Compound	Symmetry	Case	Theory	Remark	Result	lab value
Mn₃PdN	P4̄m2, tetragonal	-	DFT-PBE	-	atomic volume 12.1 Å³/atom	Mn3PdN (Pm-3m): volume 12.60 Å³/atom (diffraction)
K₂TaNbO₆	Pm, monoclinic	-	DFT-PBE	doubtful	hole effective mass m_h* harmonically averaged over directions 1.473 m₀	-
AuAlSe₂	Pmn2₁, orthorhombic	uniaxial strain ε = -2.4% along [100]	PET-OMat-S+D3(BJ) (machine-learned potential)	-	E_strained − E_unstrained 3.117 meV/atom; σ_uniaxial (tensile > 0) -1.800 GPa	-
TaNb₃As₂Bi₂	Cm, monoclinic	-	DFT-PBEsol	-	D_calc 10.82 g/cm^3; mean distance to the closest neighbouring atom 2.656 Å; lattice parameter along the a axis 12.41 Å; unit cell dimension b 3.589 Å; c 7.375 Å; lattice angle β of the conventional cell 106.3 degrees	-